Computed values

Formula	Space group	Functional	Static dielectric constant	experiment
MgTa2O6	P42/mnm	r2SCAN+D4	31	static permittivity = 30.5 (powder, microwave dielectric measurement)